Calculated properties

Within r2SCAN, Co4 Ga1 Mn3 [I4/mmm] is found to have a density of 8.500 g/cm³, a mean distance to the nearest neighbour of 2.451 Å, a lattice constant a of 5.675 Å and a lattice constant c of 11.41 Å.
Cu7 Ni5 [Cmmm] was studied in HSE06 (remark: doubtful), where its volume equals 12 Å³/atom.
Cu1 Pd1 [R-3m] was studied in MEAM (force field), where its volume equals 13 Å³/atom. Experimentally, Cu1 Pd1 (Pm-3m) has a volume of 13.34 Å³/atom (diffraction).
Sr4PbSnS6 [C2/m] was studied in PBEsol, where its onset of strong absorption (10 per μm) equals 1.861 eV, its refractive index at 193 nm equals 1.557 and its extinction coefficient at 193 nm equals 1.481.
Within r2SCAN, Co2 Ga1 Hf1 [Pm-3m] is found to have a density of states within about 0.4 eV of the Fermi level of 0.381 states/eV per atom, a spin polarisation near the Fermi level of 27.69 % and a largest spin moment on one atom of 0.898 μB.
B1 Mn6 Zr2 [Fm-3m] was studied in PBEsol+DMFT, where its largest lasting moment of a d shell in the paramagnet equals 1.560 μB, its largest instantaneous moment of a d shell equals 2.463 μB and its mass enhancement of the quasiparticles equals 2.899.
Within SCAN, lithium aluminum selenide [I-42d] (-2.4% uniaxial strain along [100]) is found to have a calculated smallest direct gap of 3.559 eV. In the lab, unstrained LiAlSe2 (Pna21) shows a band gap of 3.6 eV (powder, optical band gap).
Within HSE06, O2 S1 Sb1 Zr4 [P-6m2] (+1.5% shear strain between [0001] and [1-100]) is found to have a density of states within about 0.2 eV of the Fermi level of 0.366 states/eV per atom, an energy relative to the unstrained cell of 0.888 meV/atom and a shear stress of 1.198 GPa.
Er1 P1 S4 [I41/amd] was studied in PBEsol, where its volume equals 23 Å³/atom. In the lab, Er1 P1 S4 (I41/acd) shows a volume of 22.22 Å³/atom (diffraction).
neptunium disilicide [C2/c] (+4.5% biaxial strain in the (001) plane, other dimensions held) was studied in PBEsol, where its mean distance to the nearest neighbour equals 2.578 Å, its shortest distance from Np to its first shell of neighbours equals 3.081 Å and its longest distance from Np to its first shell of neighbours equals 3.110 Å.
Co3 Fe2 Ni2 Pd1 [Cmmm] was studied in EAM (force field), where its volume equals 12 Å³/atom.
Within MS-PBEl, tetragonal dichromium boride (+2% biaxial strain in the (001) plane) is found to have a density of states within about 0.2 eV of the Fermi level of 0.776 states/eV per atom, an energy relative to the unstrained cell of 12.05 meV/atom and a mean in-plane stress, positive in tension of 10.25 GPa.
Within PBEsol, In5 Li1 S4 Se4 [P-42m] (remark: doubtful) is found to have a hole mass (harmonic mean over directions) of 0.378 m_e.
Co1 Ni1 Zr4 [I422] was studied in r2SCAN, where its energy of formation equals -0.2 eV/atom.
Co1 Cu1 Ir1 Nb1 [F-43m] was studied in vdW-DF2 (remark: doubtful: it includes the strain energy of another functional's geometry), where its energy of formation equals -0.1 eV/atom.
C2H9N4Te4P [Cc] was studied in PET-OMat-S+D3(BJ) (machine-learned potential) (remark: without LO-TO splitting), where its top optical phonon equals 3437 cm-1.
Cu2 Mg1 S1 Se3 Si1 [Cm] was studied in SCAN+rVV10, where its mean electron mass equals 0.18 m_e.
orthorhombic bismuth selenide [Pnma] was studied in r2SCAN, where its hole mass (harmonic mean over directions) equals 0.562 m_e. Experiment gives Bi2Se3 (R-3m) a hole mass of 0.12 m_e.
Mo2 O8 V1 W1 [P2/m] was studied in PBEsol, where its energy of formation equals -2.1 eV/atom.
Au1 Zn5 [Cmmm] was studied in MACE-MPA-0 (machine-learned potential) (remark: without LO-TO splitting), where its top optical phonon equals 151 cm-1.
Within r2SCAN, Si4 Zr5 [R-3m] (+2.25% biaxial strain in the (0001) plane) is found to have a strain normal to the (0001) plane of -3.325 %.
barium dititanate [Pnma] (+1.6% uniaxial strain along [010]) was studied in r2SCAN, where its volume equals 14 Å³/atom. In the lab, unstrained BaTi2O5 (C2) shows a volume of 12.70 Å³/atom (293 K, diffraction).
Within PET-MAD-S 1.6 (machine-learned potential), C2 Ge2 Ta3 Ti1 [P3m1] is found to have an elastic constant C44 of 142.1 GPa, a Poisson's ratio (Hill average) of 0.299, a longitudinal speed of sound in a polycrystal of 5.034 km/s, a transverse speed of sound in a polycrystal of 2.696 km/s and an elastic Debye temperature of 373.3 K.
Within PET-OMAD-S (machine-learned potential), Mg1 Pb2 S5 Sn2 [R3m] (at 2 GPa) is found to have a volume of 22 Å³/atom.